Simulation summary

MnTe (Cmc21) by r2SCAN → volume per atom 31.5 Å³ per atom; vs lab value: MnTe (P63/mmc): volume = 25.20 Å³/atom (diffraction)
O2SnZn (P4mm, No. 99) by r2SCAN+D3(BJ) → volume per atom 16.7 Å³ per atom
SiGe3O8 (C2), -2.4% biaxial strain in the (010) plane by PBE → me* 0.51 mₑ
InSbSe2Te, nanosheet, +2% biaxial strain in its plane by PBE+D3 → ionisation energy 5.45 eV
CSi3 (P3m1, No. 156) by PBE → volume per atom 14.9 Å³ per atom
VW (Pm-3m, No. 221) by PW91 (remark: doubtful: it includes the strain energy of another functional's geometry) → E_f -0.08 eV atom⁻¹
ordered Ga0.5Al0.5P (R3m, No. 160), -4.5% biaxial strain in the (0001) plane, other dimensions held by LDA → ΔE vs. the undeformed cell 58.12 meV atom⁻¹, average in-plane normal stress (+ tensile, − compressive) -11.15 GPa
LaO3Sc (P3m1, No. 156) by r2SCAN → harmonic mean of the directional hole effective masses 1.985 mₑ